DFT results

Formula	Symmetry	Method	Result	measured
CdC2O2N2H6I2	P-1, triclinic	r2SCAN+rVV10	E above hull 87 meV per atom; cohesive energy E_c 3.86 eV per atom; density 3.37 g/cm³; formation energy with SOC -0.596 eV per atom	-
AuIn5Se8	F-43m	HSE06	theoretical band gap 0.00 eV	-
Ta6Mo5Ga	Immm, orthorhombic	r²SCAN	σ_abs/V for a small spherical nanoparticle in water at λ = 400–700 nm 10 μm²/μm³; σ_abs/V for a small spherical nanoparticle in water at λ = 700–1350 nm 3.8 μm²/μm³	-
Sr3ZnPdO6	R-3c, rhombohedral	r²SCAN	dE_g/dP 9.4 meV/GPa; theoretical change in band gap per unit volumetric strain -1.13 eV; theoretical change in the smallest direct energy gap per unit volumetric strain -1.39 eV; hydrostatic bulk modulus 120 GPa	-
ZrPd8Ga2	C2/m, monoclinic	r²SCAN	CIE 1976 lightness 79; CIELAB a* 0.00; CIELAB b* -1; C* (CIELAB color) 1	-
Ca2Ge2Si	C2/m, monoclinic	r²SCAN	shortest Ge–Si distance 2.45 Å; first-neighbor distance r(Ge–Ge) 2.46 Å; shortest Ca–Ge distance 2.92 Å; shortest Ca–Si distance 2.96 Å	-
Y3Ir2In	P4/mmm, tetragonal	r²SCAN	CIE 1976 lightness 75; CIELAB a* 1; CIELAB b* 7; C* (CIELAB color) 7	-
Hf2Zr2O	P4/mmm, tetragonal	r²SCAN	unscreened Drude plasma frequency ħω_p 4.57 eV; minimum unscreened plasma energy over polarizations 4.50 eV; lowest-energy plasmon 15.11 eV; solar-weighted absorptance of an optically thick sample 41 %; visible light transmittance of a 10 nm film 17 %; hyperbolic bandwidth 0.00 eV	-
Sc4Ag3Zn	P4/mmm	r²SCAN	shortest Sc–Zn distance 2.89 Å; shortest Sc–Ag distance 2.95 Å	-
TiAl	Pmma, orthorhombic	r²SCAN	E_f -0.42 eV per atom	TiAl (P4/mmm): formation enthalpy = -70.2 kJ/mol
Na3Nd(BO3)2	P21/c, monoclinic	r²SCAN	number of electrons in occupied 5d states per Nd atom 1.2; band center ε_5d − E_VBM of occupied Nd states -2.77 eV; number of electrons in occupied 2p states per B atom 1.1; band center ε_2p − E_VBM of occupied B states -3.92 eV; number of electrons in occupied 2p states per O atom 5.0; band center ε_2p − E_VBM of occupied O states -2.23 eV	-
PtCu3	Pm-3m	r²SCAN	number of electrons in occupied 5d states per Pt atom 9.3; band center ε_5d − E_F of occupied Pt states -3.13 eV; number of electrons in occupied 3d states per Cu atom 9.8; band center ε_3d − E_F of occupied Cu states -2.48 eV	-